Simulation summary

* cubic CsTlCl2 (Fm-3m): DFT-r2SCAN density 5.29 g/cm³, ΔE vs. competing phases 28 meV/atom
* tetragonal LiMg2Ni4AlO8 (I4/mmm): DFT-HSE06 frequency of the highest optical mode at Γ calculated with the HSE06 hybrid functional, neglecting LO–TO splitting 606 cm^-1, band strength A of the most intense infrared absorption with the HSE06 hybrid functional 2691 km/mol per formula unit, volume-normalised total infrared band strength at the HSE06 level 67.46 km/mol per Å³, relative contribution of the most intense peak to the total infrared intensity at the HSE06 level 28 %, position of the strongest IR peak (HSE06) 401 cm^-1
* rhombohedral Cu2MgCr4S8 (R-3m): Boltzmann equation in r²SCAN relative coherence contribution to the lattice thermal conductivity at 300 K (BTE, r2SCAN) 13.25 %, r2SCAN BTE mode-averaged phonon linewidth normalized by frequency at 300 K 3.36 %
* orthorhombic YZn2Ga(150) (Cmcm): DFT-r2SCAN γ_surf 1.2 J/m²
* Ga4GeS4 (Pa-3), (110) surface: DFT-r2SCAN γ_surf 0.8 J/m²
* I-copper tungsten selenide: DFT-r2SCAN magnetization M 0.0 μ_B/atom
* orthorhombic HfTiO4 (hafnium titanate) (P2_12_12_1): DFT-r2SCAN bulk elastic modulus 197 GPa [observed: HfTiO4 (columbite-type (alpha-PbO2), disordered cations, Pbcn): bulk modulus 147 GPa (ceramic, 300 K, high-pressure x-ray diffraction)]
* monoclinic Li3NiIr5Zn (Cm): DFT-r2SCAN atomic volume 13 Å^3/atom
* tetragonal MgSb2 (I4_122), temperature: 300: Boltzmann equation in PET-MAD, on a structure that the potential relaxed and DFT didn't mean LTC at 300 K (phonon Boltzmann equation, machine-learned force field) 3.88 W m⁻¹ K⁻¹, κph at 300 K along the most thermally conductive direction, from the BTE using a machine learning potential (MLP) 4.75 W m⁻¹ K⁻¹, smallest principal value of the MLIP-based BTE lattice thermal conductivity tensor at 300 K 3.44 W m⁻¹ K⁻¹, MLIP-based Boltzmann-transport lattice thermal conductivity anisotropy (highest/lowest direction) at 300 K 1.38, average isotopically pure lattice thermal conductivity at 300 K (BTE, machine-learning potential) 3.92 W m⁻¹ K⁻¹, MLIP-predicted mean relative line width of the phonon modes at 300 K from the Peierls-Boltzmann equation 1.00 %
* hexagonal Li4CuNb5O10 (P-6m2): r²SCAN+U calculated energy gap 0.9 eV
* orthorhombic HfZr7O12S4 (P222_1): DFT-r2SCAN atomic volume 12 Å^3/atom
* ScAl3O6 (R3): DFT-r2SCAN shear modulus G 127 GPa, E 322 GPa